First-principles data

Q: What does PBE give for Au2Er in I4/mmm?
A: The average volume per atom is 20.7 Å³/atom.
Experimentally, it has a volume of 19.94 Å³/atom (diffraction).

Q: What does PBE give for Cs2CdSn3Se8 in P212121?
A: The average volume per atom is 37.8 Å³/atom.
When it is measured, the volume is 33.44 Å³/atom (293 K, diffraction).

Q: What does PBE give for body-centered tetragonal In?
A: The average volume per atom is 27.5 Å³/atom.
Experiment gives it a volume of 25.49 Å³/atom (diffraction).

Q: What does r2SCAN+D3 give for AlCl3 in C2/m?
A: The average volume per atom is 22.2 Å³/atom.
In experiments on it, the volume is 22.09 Å³/atom (diffraction).